DFT results

Within PBEsol, Pb2HfSnO6 (P4/mmm) (at 5 GPa) is found to have a calculated band gap of 2.47 eV.
Within GW (G0W0 from PBE), ZrOTe (F-43m) is found to have a calculated band gap of 0.79 eV.
Within rSCAN, B2NP (P-6m2) (at 4.5 GPa) is found to have a calculated band gap of 0.55 eV.
SrCu2O3 (Cmmm) was studied in optB88-vdW, where its calculated band gap equals 0.00 eV.
InGa2As2P (P3m1) was studied in PBE (remark: doubtful: the gap is so narrow that the bands may be crossed or inverted), where its calculated band gap equals 0.14 eV.
As measured, SnSSe (alloy, P-3m1) has a band gap of 1.59 eV (nanostructure, diffuse reflectance). SnSSe (P-3m1) (-1.6% biaxial strain in the (0001) plane) was studied in PBE+D3(BJ), where its calculated band gap equals 0.68 eV.
Within r2SCAN, Ge3Sb2S3Te3 (Cm) is found to have a calculated band gap of 0.44 eV.
In the lab, unstrained SnSe (orthorhombic, Pnma) shows a band gap of 0.9 eV. Within LAK, α-SnSe (Pnma) (+1% uniaxial strain along [100]) (remark: doubtful: the k-points may have missed a band edge, or a crossing of bands) is found to have a calculated band gap of 0.95 eV.
GaAlAs2 (P3m1) was studied in GW (G0W0 from PBEsol), where its calculated band gap equals 1.52 eV.
Within r2SCAN+rVV10, Ga5AlN5P (Cm) is found to have a calculated band gap of 0.20 eV.
Within r2SCAN+D3(BJ), LaLuSi2O7 (C2) (+6.75% shear strain between [100] and [010]) is found to have a calculated band gap of 5.29 eV.
Within HSE06@PBE, tetragonal ZrOS (+3% uniaxial strain along [110], other dimensions held) is found to have a calculated band gap of 1.94 eV.
Within HSE03, AlB7P8 (Pmm2) is found to have a calculated band gap of 0.73 eV.
TaTiC2 (P-6m2) (at 3 GPa) was studied in PBEsol, where its calculated band gap equals 0.00 eV.
SnCdS2 (P4/mmm) (+3% uniaxial strain along [100], other dimensions held) was studied in PBEsol, where its calculated band gap equals 0.00 eV.
CdZn3S3Se (P3m1) was studied in HSEsol, where its calculated band gap equals 2.53 eV.
Within HSE06@PBE, AgTlTe (Pnma) (-0.8% biaxial strain in the (001) plane) is found to have a calculated band gap of 1.09 eV.
ThHf2O6 (P-31m) was studied in HSE06, where its calculated band gap equals 6.17 eV.
In experiments on LiBr (Fm-3m), the band gap is 7.9 eV. Within HSE06@PBE, wurtzite LiBr (P63mc) is found to have a calculated band gap of 6.07 eV.
Pb4HgSnSe6 (P-3m1) was studied in PBE, where its calculated band gap equals 0.29 eV.
Within PBE, Sn3SeTe2 (P-3m1) (+1.2% biaxial strain in the (0001) plane) is found to have a calculated band gap of 0.00 eV.
Measurements on unstrained SiO2 (quartz, P3121) find a band gap of 9.0 eV (approximate). α-quartz SiO2 (-1.5% biaxial strain in the (0001) plane) was studied in LDA, where its calculated band gap equals 5.66 eV.
When NaInO2 (R-3m) is measured, the optical gap is 3.85 eV (from a Tauc plot, at an unstated temperature, by diffuse reflectance, on a powder). Within HSE06@PBE, NaInO2 (R-3m) (at 10 GPa) is found to have a calculated band gap of 3.74 eV.
BaCaTi2O6 (Imm2) was studied in RPBE, where its calculated band gap equals 2.33 eV.